Computed values

Calculations on L12 Ni3Sn (space group Pm-3m) (-1.5% isotropic strain within the (001) plane) with r2SCAN (remark: without LO-TO splitting) yield a top zone-centre optical mode of 273 cm⁻¹.
With AM05, we obtain for LiO (space group P42/mnm) (+1.6% uniaxial strain along [100], other dimensions held) (remark: without LO-TO splitting) a top zone-centre optical mode of 862 cm⁻¹. As measured, unstrained LiO (P63/mmc) has a highest zone-centre phonon of 790 cm⁻¹ (powder, Raman).
Calculations on MnCo2Ge (space group Fm-3m) (at 10 GPa) with HISS (remark: without LO-TO splitting) yield a top zone-centre optical mode of 314 cm⁻¹.
With PBEsol, we obtain for ScAgGa (space group P-6m2) (remark: without LO-TO splitting) a top zone-centre optical mode of 215 cm⁻¹.